Calculated properties

r2SCAN+D4 run on NH₄GaF₄ (space group I-4c2) finished: mean atomic volume = 8.6 Å3/atom
r2SCAN+rVV10 run on MgBa₂Cl₆ (space group C2/m) finished: mean atomic volume = 25.8 Å3/atom
r2SCAN run on CuScGe (space group P-62m) finished: mean atomic volume = 16.1 Å3/atom
r2SCAN run on Cs5GeP3 (space group P-62m) finished: mean atomic volume = 44.6 Å3/atom [measured: Cs5GeP3 (Pnma): volume = 37.21 Å³/atom (diffraction)]